{"compound": "tetragonal B10BePa2", "space_group": "P4/mmm", "method": "DFT-r2SCAN", "maximum phonon frequency ω_max at the Gamma point (no NAC) [cm^-1]": 1304, "frequency of the lowest-lying optical mode [cm^-1]": 65, "phonon ω_rms [cm^-1]": 642}
{"compound": "tetragonal MoO4Zn", "space_group": "I-4", "experiment": "MoO4Zn (P2/c): highest zone-centre phonon = 878 cm⁻¹ (powder, FT-Raman)", "method": "DFT-r2SCAN", "maximum phonon frequency ω_max at the Gamma point (no NAC) [cm^-1]": 1007, "phonon frequency ω of the strongest Raman-active mode with 700 < ω < 1400 cm⁻¹ [cm^-1]": 1007, "dS/dΩ of the strongest Raman line within 700–1400 cm⁻¹ [10⁻⁹ per cm and steradian]": 210.8, "fraction of the full spectrum's integrated Raman intensity due to the strongest line from 700 to 1400 cm⁻¹ [%]": 54, "total Raman efficiency S_tot in the 700–1400 cm⁻¹ window without LO lines [10⁻⁹ per cm and steradian]": 288.9}
{"compound": "rhombohedral AlO3Sb", "space_group": "R-3", "method": "DFT-r2SCAN", "maximum phonon frequency ω_max at the Gamma point (no NAC) [cm^-1]": 782, "phonon frequency ω of the strongest Raman-active mode with 120 < ω < 400 cm⁻¹ [cm^-1]": 199, "dS/dΩ of the strongest Raman line within 120–400 cm⁻¹ [10⁻⁹ per cm and steradian]": 174.8, "fraction of the full spectrum's integrated Raman intensity due to the strongest line from 120 to 400 cm⁻¹ [%]": 23, "total Raman efficiency S_tot in the 120–400 cm⁻¹ window without LO lines [10⁻⁹ per cm and steradian]": 287.7}
{"compound": "monoclinic Cu2O4Se", "space_group": "C2/m", "experiment": "Cu2O4Se (cubic P2_13, P213): highest zone-centre phonon = 831 cm⁻¹ (single crystal, 20 K, IR reflectance)", "method": "r2SCAN+U", "maximum phonon frequency ω_max at the Gamma point (no NAC) [cm^-1]": 831}
{"compound": "orthorhombic CuKO2", "space_group": "Cmcm", "method": "r2SCAN+U", "maximum phonon frequency ω_max at the Gamma point (no NAC) [cm^-1]": 687, "relative contribution of the strongest band to the total infrared intensity [%]": 77, "maximum IR mode intensity [km/mol per formula unit]": 1142, "total integrated infrared absorption intensity per unit volume [km/mol per Å³]": 21.39, "position of the strongest IR band [cm^-1]": 619}
{"compound": "orthorhombic CoCsHoSe3", "space_group": "Cmcm", "method": "PBEsol+U", "maximum phonon frequency ω_max at the Gamma point (no NAC) [cm^-1]": 249, "position of the strongest IR band [cm^-1]": 130, "relative contribution of the strongest band to the total infrared intensity [%]": 29, "maximum IR mode intensity [km/mol per formula unit]": 284, "total integrated infrared absorption intensity per unit volume [km/mol per Å³]": 5.71}
{"compound": "trigonal Lu5N4Y", "space_group": "P-3m1", "method": "DFT-r2SCAN", "maximum phonon frequency ω_max at the Gamma point (no NAC) [cm^-1]": 556, "frequency of the lowest-lying optical mode [cm^-1]": 43, "ν(Y) for oscillation in unison with its own images [cm^-1]": 67}
{"compound": "monoclinic CuNaO2", "space_group": "C2/m", "method": "r2SCAN+U", "maximum phonon frequency ω_max at the Gamma point (no NAC) [cm^-1]": 677, "relative contribution of the strongest band to the total infrared intensity [%]": 72, "maximum IR mode intensity [km/mol per formula unit]": 1172, "total integrated infrared absorption intensity per unit volume [km/mol per Å³]": 35.87, "position of the strongest IR band [cm^-1]": 601}
{"compound": "tetragonal B16Dy3Ni4Zr", "space_group": "I-4m2", "method": "DFT-r2SCAN", "maximum phonon frequency ω_max at the Gamma point (no NAC) [cm^-1]": 1168, "frequency of the lowest-lying optical mode [cm^-1]": 108, "phonon ω_rms [cm^-1]": 563}
{"compound": "BaNi9P5", "space_group": "P63/mmc", "method": "DFT-r2SCAN", "maximum phonon frequency ω_max at the Gamma point (no NAC) [cm^-1]": 479, "frequency of the lowest-lying optical mode [cm^-1]": 82, "ν(Ba) for oscillation in unison with its own images [cm^-1]": 102}
{"compound": "tetragonal La4O7S3Si2", "space_group": "I4_1/amd", "method": "DFT-r2SCAN", "maximum phonon frequency ω_max at the Gamma point (no NAC) [cm^-1]": 1012, "dS/dΩ of the strongest Raman line within 120–400 cm⁻¹ [10⁻⁹ per cm and steradian]": 34.2, "fraction of the full spectrum's integrated Raman intensity due to the strongest line from 120 to 400 cm⁻¹ [%]": 8, "total Raman efficiency S_tot in the 120–400 cm⁻¹ window without LO lines [10⁻⁹ per cm and steradian]": 240.1}
{"compound": "tetragonal Hf15O32Si", "space_group": "I-42m", "system": "window: 120 400", "method": "DFT-r2SCAN", "maximum phonon frequency ω_max at the Gamma point (no NAC) [cm^-1]": 878}
{"compound": "hexagonal NSc2Y", "space_group": "P6_3/mmc", "method": "DFT-r2SCAN", "maximum phonon frequency ω_max at the Gamma point (no NAC) [cm^-1]": 427, "frequency of the lowest-lying optical mode [cm^-1]": 44, "ν(Y) for oscillation in unison with its own images [cm^-1]": 70}
{"compound": "monoclinic Li6MgN2O7U2", "space_group": "C2/m", "method": "DFT-r2SCAN", "maximum phonon frequency ω_max at the Gamma point (no NAC) [cm^-1]": 711, "relative contribution of the strongest band to the total infrared intensity [%]": 41, "maximum IR mode intensity [km/mol per formula unit]": 8527, "total integrated infrared absorption intensity per unit volume [km/mol per Å³]": 113.38, "position of the strongest IR band [cm^-1]": 511}
{"compound": "CaNiSn3", "space_group": "I4mm", "method": "DFT-r2SCAN", "maximum phonon frequency ω_max at the Gamma point (no NAC) [cm^-1]": 237, "frequency of the lowest-lying optical mode [cm^-1]": 62, "ν(Ca) for oscillation in unison with its own images [cm^-1]": 114}
{"compound": "Cu3Ga2AlO6", "space_group": "P63/mcm", "method": "r2SCAN+U", "maximum phonon frequency ω_max at the Gamma point (no NAC) [cm^-1]": 778, "relative contribution of the strongest band to the total infrared intensity [%]": 35, "maximum IR mode intensity [km/mol per formula unit]": 2329, "total integrated infrared absorption intensity per unit volume [km/mol per Å³]": 52.97}